Simulation summary

formula & symmetry & case & method & remark & E_f [eV atom⁻¹] & experiment \\
\hline
tungsten ditelluride (WTe2) & - & two-dimensional crystal & DFT-PBEsol & doubtful: it includes the strain energy of another functional's geometry & -0.07 & - \\
cubic Laves phase YIr2 & - & - & revPBE & doubtful: it includes the strain energy of another functional's geometry & -0.77 & formation enthalpy = -178 kJ/mol (give or take 0.029, by direct-synthesis calorimetry) \\
intermetallic AgAuCuIn & #25 & 2/2 superlattice & MACE-MPA-0 (machine-learned potential) & - & 0.00 & - \\
MnP-type rhodium germanide & - & - & DFT-PBEsol & - & -0.59 & formation enthalpy = -113.8 kJ/mol (direct synthesis calorimetry) \\